Calculated properties

ZnCd3Te4 in Pm-3m; DFT (PBEsol); average volume per atom: 26.0 Å³/atom
NiPtFeMn in Pmmm, #47, pressurized to 3 GPa; DFT (PBEsol); average volume per atom: 12.1 Å³/atom
VW2ZrSi4 in C2/m, #12; DFT (PBEsol); average volume per atom: 15.2 Å³/atom
PbIn4Ge3Te4 in Pm, #6, ε_biax = +2.25% in the (001) plane; BEEF-vdW; average volume per atom: 37.2 Å³/atom
S in I4/mmm; optB88-vdW; average volume per atom: 22.1 Å³/atom; vs measured: S (Fddd): volume 25.32 Å³/atom (diffraction)
Nb3Mo13 in Amm2, -0.8% biaxial strain in the (001) plane; r2SCAN meta-GGA; average volume per atom: 15.9 Å³/atom
Sn3Zn6In2Sr4Ge5 in Fmm2, #42; DFT (PBEsol); average volume per atom: 22.6 Å³/atom
Au2Ta2C in R-3m, #166; vdW-DF-cx; average volume per atom: 15.3 Å³/atom
C6H8Te4 in P1, at 4 GPa; rVV10; average volume per atom: 12.9 Å³/atom
CaLiSeF in P4/nmm; DFT (PBEsol); average volume per atom: 16.6 Å³/atom
chalcopyrite CdGeAs2; mBEEF; average volume per atom: 25.5 Å³/atom
MnFe2PtNi2 in P4mm, +2% biaxial strain in the (001) plane; DFT (PBEsol) (remark: doubtful); average volume per atom: 12.1 Å³/atom
Mn2Gd2O7 in C2/m, #12, uniaxial strain ε = -2.4% along [100]; DFT (PBEsol); average volume per atom: 14.4 Å³/atom
VMo2WSe8 in P3m1, #156; r2SCAN+D3(BJ); average volume per atom: 20.4 Å³/atom
Al2Ru3B2 in Cmmm, #65; PET-MAD-S 1.6 (machine-learned potential); average volume per atom: 11.1 Å³/atom
AlCo4Ti5 in P4/mmm, #123, ε_biax = -1% in the (110) plane; PET-OMat-S (machine-learned potential); average volume per atom: 13.7 Å³/atom
C18H14O2S2 in P-1; PET-MAD-S 1.6+D3(BJ) (machine-learned potential); average volume per atom: 10.3 Å³/atom; vs measured: volume 10.94 Å³/atom (293 K, diffraction)
Pb3Ba in R-3m, #166, uniaxial strain ε = +0.75% along [0001]; PET-MAD-S 1.6 (machine-learned potential); average volume per atom: 34.4 Å³/atom
CoIr2Y2 in Immm, #71; TPSS; average volume per atom: 19.3 Å³/atom
Nb6PdGa in P-3; DFT (PBEsol); average volume per atom: 16.8 Å³/atom
WTaSSe3 in P-3m1, #164, pressurized to 4 GPa; HSE06+D3(BJ); average volume per atom: 18.2 Å³/atom
Cd2Mg5S7 in R3m; MACE-MPA-0 (machine-learned potential); average volume per atom: 24.1 Å³/atom
UHg2 in P6/mmm, +2.4% biaxial strain in the (0001) plane; DFT (PBEsol); average volume per atom: 22.6 Å³/atom; vs measured: unstrained UHg2 (P6/mmm): volume 23.00 Å³/atom (diffraction)
Ga2InAlCu2Ag2Se4Te4 in C2, #5, ε_biax = -1% in the (100) plane; DFT (PBEsol); average volume per atom: 25.9 Å³/atom
NiCO5 in P1, #1, magnetic configuration: parallel; LDA+U; average volume per atom: 10.4 Å³/atom
CoZrNbSi2 in C2/m, #12; DFT (PBEsol); average volume per atom: 14.7 Å³/atom
As2SSe2 in R-3m, #166; PBEsol+D3(BJ); average volume per atom: 21.0 Å³/atom
PtPdSi2 in Pmc21, #26; r2SCAN meta-GGA; average volume per atom: 14.9 Å³/atom
Se in Pnnm, #58; rev-vdW-DF2; average volume per atom: 29.5 Å³/atom; vs measured: Se (P21/c): volume 28.47 Å³/atom (173 K, diffraction)
C13H6F3I2N in P212121, #19, pressurized to 2 GPa; rVV10; average volume per atom: 12.1 Å³/atom; vs measured: C13H6F3I2N (P212121) at ambient pressure: volume 13.91 Å³/atom (120 K, diffraction)
CuAuPt4Co2 in P4mm, #99, ε_biax = +1.5% in the (110) plane; DFT (PBEsol); average volume per atom: 14.0 Å³/atom
CdCu2GeS3Te in Cm, #8; r2SCAN meta-GGA; average volume per atom: 21.8 Å³/atom